## CrAg3Te4 (space group P-43m), at the lattice parameters of CrAg3Se4
TASK results
D(E) averaged from about 0.2 eV below to about 0.2 eV above EF: 0.440 states/eV per atom
DOS spin polarization near EF: 14.59 %
maximum spin magnetic moment on a single atom: 3.369 μB

## C4H3FeO4P (space group Cc)
r2SCAN+rVV10 results
V/N: 13.1 Å³ per atom
measured: volume = 14.06 Å³/atom (123 K, diffraction)

## K2PbHfSe4 (space group P2/m)
r2SCANh results
computed minimum vertical band gap: 1.401 eV

## Pt2In (space group P6_3/mmc)
HSE06 results
D(E) averaged from about 0.2 eV below to about 0.2 eV above EF: 0.204 states/eV per atom

## FeCo3 (space group P4/mmm)
LDA results
net magnetic moment μ: 1.90 Bohr magnetons per atom

## BAl4As4Sb (space group I-4m2)
r2SCAN results
bulk modulus B0: 77 GPa

## AuBe5-type UNi5, +2% (001) biaxial strain
MACE-MPA-0 (machine-learned potential) results
remark: without LO-TO splitting
highest phonon wavenumber at q = 0 (without LO–TO splitting): 324 cm⁻¹

## NbNO2F6 (space group C2/m), at p = 1 GPa
rev-vdW-DF2 results
V/N: 13.0 Å³ per atom

## NiAl4 (space group I4/m), -1.2% (001) biaxial strain
r2SCAN results
lattice strain Δd/d0 of the (001) planes: 0.922 %

## Hg4S2SeTe (space group I-42m)
MS0 results
V/N: 28.8 Å³ per atom

## Na2GaI3 (space group C2/c)
PBEsol results
remark: doubtful
me*: 0.44 m0

## Na2TaNbO6 (space group R3)
MACE-MPA-0 (machine-learned potential) results
V/N: 12.4 Å³ per atom

## H4SnNCl3 (space group R3), on the lattice of H4SnNBr3
HSE06 results
me*: 1.43 m0

## La2CuP2O (space group C2/m), -0.5% (001) biaxial strain
SOGGA results
D(E) averaged from about 0.4 eV below to about 0.4 eV above EF: 0.157 states/eV per atom

## NiGa3 (space group P4_2/mnm)
r2SCAN results
mass per unit volume: 7.027 g/cm3
avg. NN distance rNN: 2.363 Å
lattice parameter a: 6.193 Å
lattice constant c: 6.602 Å
average Ni-site bond length (9 nearest neighbors): 2.462 Å

## Cs3FeO4 (space group I4/mmm)
MACE-MPA-0 (machine-learned potential) results
Voigt–Reuss–Hill shear modulus: 8.88 GPa
E_VRH: 23.90 GPa
second-order elastic constant C11: 43.12 GPa
second-order elastic constant C12: 20.66 GPa
second-order elastic constant C13: 18.19 GPa
second-order elastic constant C33: 33.87 GPa